Computed values

HgZn3STe3 (Amm2) | r2SCAN+rVV10 | conduction-band effective mass 0.08 mₑ
V2MnBr6 (C2/m) | optB86b-vdW (remark: not the ground state; doubtful: the gap is so narrow that the bands may be inverted) | conduction-band effective mass 1.87 mₑ
CsKS (Pnma) | PBEsol | conduction-band effective mass 0.29 mₑ
Ca4Zn4AsP3H4 (Cm) | r2SCAN (remark: doubtful) | conduction-band effective mass 0.41 mₑ
Ga2SeS (P2/m), freestanding sheet, 2 monolayers | LDA | conduction-band effective mass 0.18 mₑ
HfZrSi4C6 (Cm) | mTASK | conduction-band effective mass 0.32 mₑ
Y3AlInN5 (Imm2) | PBEsol | conduction-band effective mass 0.31 mₑ
Cs2SO3 (P-3m1) | r2SCAN | conduction-band effective mass 1.07 mₑ
KTcO3 (P2_1/m) | HSE06 | conduction-band effective mass 1.86 mₑ
RbK2V3Cl18 (Imm2) | PBEsol (remark: doubtful) | conduction-band effective mass 1.66 mₑ
WMoSe2Te2 (Cm) | rVV10 | conduction-band effective mass 0.61 mₑ
Sn4PtS3Se7 (Cm), freestanding sheet, 2 monolayers | rev-vdW-DF2 (remark: doubtful) | conduction-band effective mass 0.65 mₑ
Be2Si2AsP3 (C2) | PBEsol | conduction-band effective mass 0.32 mₑ
Li2PbGeS3Se (Cm) | PBEsol | conduction-band effective mass 0.36 mₑ
Ba3CaO4 (Pm-3m) | rSCAN | conduction-band effective mass 0.53 mₑ
Mg2CoBr6 (P-31m) | r2SCAN+rVV10 (remark: doubtful) | conduction-band effective mass 4.53 mₑ
In2Te3 (P1), freestanding sheet, 1L | rVV10 | conduction-band effective mass 0.20 mₑ
LiTlHgTe2 (C2/m) | N12 | conduction-band effective mass 0.19 mₑ
UO2F2 (R-3m), sheet, 1 layer | HSE06+D3(BJ) (remark: doubtful) | conduction-band effective mass 5.13 mₑ
MgI2 (P3m1), freestanding sheet, 2 monolayers | GAM | conduction-band effective mass 0.41 mₑ
InGa3BP5 (R3m) | r2SCAN+SOC | conduction-band effective mass 0.20 mₑ
TeBiCl (Cmc2_1) | r2SCAN+D3(BJ) | conduction-band effective mass 0.22 mₑ; vs observed: TeBiCl (P63mc): electron mass 0.2 m_e (doped, in the basal plane, Shubnikov-de Haas oscillations)
CsHgBrI2 (P2_1/m) | PBEsol | conduction-band effective mass 0.58 mₑ
MgZn2P2 (P-3m1) | LAK | conduction-band effective mass 0.24 mₑ
InGaS2 (P6_3mc) | r2SCAN+D3(BJ) | conduction-band effective mass 0.20 mₑ
Li2TeCl6 (P-31m), sheet, 2 layers | rVV10 | conduction-band effective mass 0.96 mₑ
Ga2TeS, freestanding sheet | LDA | conduction-band effective mass 0.20 mₑ
WSTe (Pm), freestanding sheet, 2 monolayers | WC | conduction-band effective mass 0.44 mₑ
SnGeSe2S (P21) | r2SCAN+rVV10 | conduction-band effective mass 0.60 mₑ
Rb2MgCl2I2 (I4/mmm) | PBEsol | conduction-band effective mass 0.39 mₑ
CsScS2 (P6_3/mmc) | SOGGA | conduction-band effective mass 0.54 mₑ
AgZnCdTlS4 (I-4) | HSE06 | conduction-band effective mass 0.15 mₑ